First-principles data

crystal  space group  case  experimental value  method  remark  result
C4 Cs1 Cu2 K1  No. 123  -  -  PBEsol  -  strong-absorption edge at α = 10 × 10⁴ cm⁻¹ 2.152 eV; reflectivity R(λ = 589 nm) 18.83 %; RI at 589 nm 2.443; imaginary part of the refractive index at 589 nm 0.428; RI at 193 nm 1.619; imaginary part of the refractive index at 193 nm 0.471
Co1 Mn1 V6  No. 65  at 2.5 GPa  -  HSE06  -  calculated electronic band gap 0.00 eV
Ge1 S4 Sr2  No. 11  -  -  r2SCAN  -  volume per atom 25.4 Å^3/atom
Pb2SiS4  P21/m  -  -  WC  doubtful: it includes the strain energy of another functional's geometry  E_f -0.61 eV atom⁻¹
Al1 H6 Li1 Rb2  No. 225  -  -  r2SCAN  -  effective mass of electrons 0.46 m_e
V2SiN2S2  P-6m2  -  -  PET-MAD-S 1.6 (machine-learned potential)  -  GH 139.5 GPa; VRH-averaged elastic modulus E 338.5 GPa; C11 400.1 GPa; C12 133.7 GPa; C13 83.39 GPa; C33 374.3 GPa
Ag1 Ta1 Zn6  No. 123  -  -  r2SCAN  -  N(E) within ~0.2 eV of EF 0.340 states/eV per atom
Al5 P1 Sb4  No. 160  +1.5% biaxial strain in the (0001) plane  -  OFR2  -  effective mass of electrons 0.15 m_e
C12H12S4  No. 14  at 2 GPa  C12H12S4 (P21/c) at ambient pressure: volume 10.66 Å³/atom (296 K, diffraction)  rVV10  doubtful: the cell isn't fully relaxed  volume per atom 9.2 Å^3/atom
Y4PtNi3  I4/mmm  -  -  r2SCAN  -  mass density 7.661 g/cm^3; mean nearest-neighbour distance 2.922 Å; length of lattice vector a 4.815 Å; c-axis lattice parameter 27.18 Å; ⟨d⟩ from the Pt site to its 8 NNs 2.960 Å
tetragonal TiRh  -  +3% uniaxial strain along [001]  unstrained TiRh (P4/mmm): a = 2.951, c = 3.354 Å (diffraction); unstrained TiRh (phase not stated): density 8.31 g/cm³  r2SCAN  -  length of lattice vector a 2.919 Å; c-axis lattice parameter 3.495 Å; mass density 8.405 g/cm^3; mean nearest-neighbour distance 2.705 Å; shortest Rh–neighbor distance in the first coordination shell 2.705 Å; distance from Rh to its farthest first-shell neighbor 2.919 Å
rocksaline MgWN2  -  -  -  MS2  -  E_f -0.99 eV atom⁻¹
Al7 P1 Sb6  No. 119  -  -  SCAN  -  effective mass of electrons 0.26 m_e
Al1 La1 Pd1  No. 12  -  -  r2SCAN  -  bulk modulus 70 GPa
Au1 Ca2 Cl1 O2  No. 166  +2% biaxial strain in the (0001) plane  -  HSE06  doubtful: the k-points may have missed a band edge, or a crossing of bands  directionally averaged hole effective mass (harmonic mean) 1.607 m_e
CdGeAs2  Amm2  -  -  PET-OMAD-S (machine-learned potential)  -  minimum optical phonon frequency ω_min at the Γ point (imaginary modes negative) 20.29 cm⁻¹
cadmium metagermanate (CdGeO3)  No. 167  -  -  MACE-MPA-0 (machine-learned potential)  without LO-TO splitting  highest optical phonon frequency at Γ 674 cm⁻¹
Ba1 O6 Pb1 Ti2  No. 38  +1.6% uniaxial strain along [010]  -  PET-OMAD-S (machine-learned potential)  -  volume per atom 12.7 Å^3/atom
Al2 As3 Ga1  No. 156  +3.6% biaxial strain in the (0001) plane, other dimensions held  -  HSE06  doubtful: two programs disagree under PBEsol  elastic strain energy 31.08 meV per atom
Ag1 Ba1 O4 P1  No. 112  -  -  r2SCAN  -  strong-absorption edge at α = 10 × 10⁴ cm⁻¹ 5.826 eV; reflectivity R(λ = 589 nm) 6.518 %; RI at 589 nm 1.686; imaginary part of the refractive index at 589 nm 0.000; RI at 193 nm 2.050; imaginary part of the refractive index at 193 nm 0.350
Ba2 Sn1 Zn1  No. 44  -  -  SCAN+rVV10  -  mean carrier speed at the Fermi energy 3.005 10⁵ m/s
Hf1 Se8 Sn2 Zr1  No. 2  -  -  rMS-RPBEl  doubtful: the average over energy may be far from the value at the Fermi level itself, and can even change the other way  N(E) within ~0.4 eV of EF 0.276 states/eV per atom
C10H14O4Pt  No. 2  at 6 GPa  -  LDA  doubtful  directionally averaged hole effective mass (harmonic mean) 1.350 m_e
Cs2 I6 Se1  No. 225  -  -  r2SCAN+D3(BJ)-ATM  doubtful  low-frequency dielectric constant 9.7
S1 Se1 Sn1 Zn1  No. 186  -0.5% biaxial strain in the (0001) plane  -  r2SCAN+rVV10  -  out-of-plane strain ε⊥ for the (0001) orientation 0.470 %
HfZr3N4  C2/m  -0.75% uniaxial strain along [100]  -  PBEsol  -  volume per atom 11.7 Å^3/atom
Al1 N4 Sc1 Y2  No. 47  -  -  PBEsol  -  effective mass of electrons 0.19 m_e
Cs2PuCl6  P-3m1  -  volume 32.26 Å³/atom (diffraction)  r2SCAN  -  volume per atom 33.1 Å^3/atom
C11H12FIN4O3  No. 1  at 2 GPa  -  rVV10  doubtful: two programs disagree under rVV10  effective mass of electrons 1.68 m_e
Ga1 Li2 Rh1  No. 216  -  -  r2SCAN  -  N(E) within ~0.2 eV of EF 0.314 states/eV per atom; mean carrier speed at the Fermi energy 8.201 10⁵ m/s
CaAg2Se4  I41/a  at 1 GPa  -  r2SCAN  -  N(E) within ~0.4 eV of EF 0.287 states/eV per atom
WGa  I41/amd  -  -  r2SCAN  -  N(E) within ~0.4 eV of EF 0.545 states/eV per atom